First-principles data

rev-vdW-DF2 run on dinickel silicide (Ni₂Si) (Pmmn), (010) surface plane, film 3.8 angstroms in thickness finished: calculated band gap = 0.00 eV [expt.: bulk Ni2Si (Pnma): band gap = 0 eV (metallic, no gap)]
DFT-LDA run on SnV₇(100) slab (I4/mmm), film 10.6 angstroms in thickness finished: calculated band gap = 0.00 eV
HSE run on Y₂SbTe (R-3m) finished: calculated band gap = 0.00 eV
GGA-PBEsol run on 2H-gallium antimonide (remark: doubtful: the gap is so narrow that the bands may be crossed or inverted) finished: calculated band gap = 0.02 eV [expt.: GaSb (P63mc): band gap = 0.84 eV (nanostructure, monochromated valence EELS onset)]